Calculated properties

Mg$_{4}$Ga$_{2}$N (I4$_{1}$/amd), (110) slab, 7.5 Å thick; HSE; WF: 3.6 eV
Ti$_{12}$CO$_{3}$N$_{2}$ (Cmm2); HSE12s (remark: doubtful: the cell and its end members may not have kept one structure); excess enthalpy over a mechanical mixture of P42/mnm Ti$_{6}$C$_{2}$N and P42/mnm Ti$_{6}$O$_{2}$N: -13.18 meV atom⁻¹
FrPbF$_{3}$ (R3c), In replacing Pb (InPb), 1 of 6 replaced; DD-r²SCANH; calculated ε(lowest unoccupied) − ε(highest occupied): 2.532 eV; cell spin magnetic moment: 1 Bohr magnetons; largest atomic spin magnetic moment: 0.501 Bohr magnetons
BiBO3 (P21/c), (100) surface, 12.4 Å film; DFT-LDA; electron affinity: 2.6 eV
YZr2N3 (P-3m1), Sn substituting for Zr, 1 in 8; rev-vdW-DF2; average DOS within approximately ±0.4 eV of the Fermi level: 0.286 states/eV per atom
cubic diamond (C); PET-OMAD-S (machine-learned potential); average volume per atom: 6 Å^3/atom; vs experiment: volume 5.67 Å³/atom (diffraction)
CsLiCu$_{2}$Br$_{4}$ (I222), (001) slab, 13.5 Å thick; r²SCAN; ionization energy: 5.4 eV
Ca3Au8Sn3 (P-1), neutral Au-on-Sn antisite (8-fold site), 28-atom cell; HSE; average DOS within approximately ±0.4 eV of the Fermi level: 0.320 states/eV per atom
Hf3Zr3CoSb2 (P-62m), neutral Zr vacancy, 27-atom cell, from the pure elements; HSE (remark: doubtful: it includes the strain energy of another functional's geometry); formation energy: 3.2 eV
BaIrRhB2 (I-4m2), S substituting for B, 1 in 10; HSE; average DOS within approximately ±0.4 eV of the Fermi level: 0.220 states/eV per atom
CaAuP (P6$_{3}$/mmc), (11$\bar{2}$0) slab, 8.5 Å thick; AM05; ionization energy: 3.9 eV
Mg$_{3}$RuRh$_{2}$Sn$_{3}$ (P$\bar{6}$2m); HSE; average DOS within approximately ±0.4 eV of the Fermi level: 0.367 states/eV per atom
Rh$_{4}$NiZn, slab cut parallel to the (100) plane, ~13 Å thick, indexed on the ordered crystal's axes; GGA-PBEsol; WF: 5.2 eV
HfZrS3Se (C2/m), sheet, 3 layers; r²SCAN+D3(BJ); cleavage energy E$_{cl}$: 0.4 J/m^2
PdSn$_{4}$ (C2/m); vdW-DF3-opt2; average DOS within approximately ±0.4 eV of the Fermi level: 0.457 states/eV per atom
MgHg$_{4}$STe$_{4}$ (I$\bar{4}$m2), (100) slab, 4.5 Å thick; r²SCAN; surface formation energy: 0.2 J/m^2